{"compound": "Zr3Nb8C7", "space_group": "P-3m1", "system": "(0001) surface", "method": "r2SCAN meta-GGA", "γ_surf [J m-2]": 2.59}
{"compound": "MoCd7As16", "space_group": "I222, orthorhombic", "method": "r2SCAN+rVV10", "atomic volume [Å³/atom]": 24.8}
{"compound": "ordered Sn0.25Ge0.75Te", "space_group": "R3m, rhombohedral", "method": "HSEsol", "atomic volume [Å³/atom]": 28.0}
{"compound": "KBa4Sr3Bi3Te3", "space_group": "R3, rhombohedral", "method": "r2SCAN+rVV10", "density ρ [g/cm3]": 5.64, "decomposition energy ΔEd (compound minus competing phases) [meV/atom]": 30, "cohesive energy Ec [eV/atom]": 3.69}
{"compound": "Si4O7Te", "space_group": "P-3, trigonal", "method": "r2SCAN meta-GGA", "decomposition energy ΔEd (compound minus competing phases) [meV/atom]": 54}
{"compound": "Ba3Ru8O24", "space_group": "P2/m, monoclinic", "method": "r2SCAN meta-GGA", "max. atomic moment [μB]": 1.24, "saturation magnetization [T]": 0.00}
{"compound": "FeGa", "space_group": "Pmna, orthorhombic", "method": "r2SCAN meta-GGA", "atomic volume [Å³/atom]": 13.0, "measured": "FeGa (R-3m): volume = 13.33 Å³/atom (diffraction)"}
{"compound": "CsH", "space_group": "Pm-3m", "method": "r2SCAN+rVV10", "formation energy from the elements [eV/atom]": -0.30, "measured": "CsH (cubic, Fm-3m): formation enthalpy = -50 kJ/mol"}
{"compound": "TaNi2Ru", "space_group": "Cmcm, orthorhombic", "method": "DFT (PBEsol)", "G [GPa]": 119, "E [GPa]": 310}
{"compound": "CoIrSi", "space_group": "Pnma, orthorhombic", "method": "r2SCAN meta-GGA", "atomic volume [Å³/atom]": 12.0}
{"compound": "La2MnTiO6", "space_group": "P21/c, monoclinic", "method": "r2SCAN+U", "net spin moment [μB/atom]": 0.00}
{"compound": "Ba3Y2O6", "space_group": "R-3c", "method": "HSE06 hybrid DFT", "theoretical Eg^dir [eV]": 5.00}
{"compound": "Na15Al17Se32", "space_group": "P1, triclinic", "method": "HSE06 hybrid DFT", "theoretical band gap including spin-orbit coupling [eV]": 2.28}
{"compound": "Y2AlVO6", "space_group": "P21/c", "method": "r2SCAN meta-GGA", "formation energy from the elements [eV/atom]": -3.46}
{"compound": "InAl2Sb3", "space_group": "Cmc21, orthorhombic", "method": "HSE06 hybrid DFT", "theoretical Eg^dir [eV]": 1.36, "theoretical band gap including spin-orbit coupling [eV]": 1.11}
{"compound": "YHf2O5Cl", "space_group": "P21/c, monoclinic", "method": "r2SCAN+rVV10", "G [GPa]": 58, "E [GPa]": 141}
{"compound": "Rb4NaVWO4F8", "space_group": "P21/m", "system": "(001) surface", "method": "r2SCAN+rVV10", "ionization potential (IP) [eV]": 5.88}
{"compound": "ordered Mg0.5Zn0.5O", "space_group": "P3m1, trigonal", "method": "r2SCAN meta-GGA", "formation energy from the elements [eV/atom]": -2.25}
{"compound": "W2NiRu (212) surface", "space_group": "P4/mmm, tetragonal", "system": "spin-paired calculation", "method": "r2SCAN meta-GGA", "γ_surf [J m-2]": 3.18}
{"compound": "HgZnTi5N4", "space_group": "P3m1, trigonal", "method": "r2SCAN meta-GGA", "bulk modulus [GPa]": 186}
{"compound": "BaLa2Fe2O7 (001) surface", "space_group": "P42/mnm, tetragonal", "system": "alternative termination", "method": "r2SCAN+U", "γ_surf [J m-2]": 1.12}
{"compound": "Na2GaAlO4", "space_group": "P2/m, monoclinic", "method": "r2SCAN meta-GGA", "atomic volume [Å³/atom]": 9.8}
{"compound": "ThSbF", "space_group": "I41md, tetragonal", "method": "r2SCAN+rVV10", "atomic volume [Å³/atom]": 22.9}
{"compound": "Ni(IO3)2", "space_group": "P21, monoclinic", "method": "r2SCAN+U", "G [GPa]": 24, "E [GPa]": 60}
{"compound": "Li2Al7O2N6F", "space_group": "I-4m2", "method": "r2SCAN meta-GGA", "⟨γ⟩_Wulff [J m-2]": 1.73, "relative area of the most exposed facet family in the Wulff construction [%]": 42, "flatness of the crystal's equilibrium form": 1.99, "elongation of the Wulff polyhedron": 1, "degree of sphericity of the equilibrium crystal habit": 0.83, "formation energy of a 5 nm nanoparticle [eV/atom]": -1.902}
{"compound": "BiMgTaO6", "space_group": "P42nm, tetragonal", "method": "HSE06 hybrid DFT", "theoretical Eg^dir [eV]": 2.68}
{"compound": "Zr3TlP2S2", "space_group": "R-3m, rhombohedral", "method": "r2SCAN meta-GGA", "net spin moment [μB/atom]": 0.00}
{"compound": "LuNi", "space_group": "Pnma, orthorhombic", "method": "r2SCAN meta-GGA", "mean formation energy of a set of vacancies [eV]": 1.84}
{"compound": "CaCN2", "space_group": "R-3m, rhombohedral", "method": "G0W0@r2SCAN", "theoretical G₀W₀ quasiparticle band gap [eV]": 5.97}
{"compound": "SrCu2MnN2 (103) surface", "space_group": "P4/nmm, tetragonal", "method": "r2SCAN meta-GGA", "E_vac − EF [eV]": 3.50}
{"compound": "Heusler Co2HfSn", "method": "r2SCAN meta-GGA", "atomic volume [Å³/atom]": 15.1, "measured": "volume = 15.03 Å³/atom (diffraction)"}
{"compound": "Ag3InF6", "space_group": "R3, rhombohedral", "method": "r2SCAN+rVV10", "formation energy from the elements [eV/atom]": -1.82}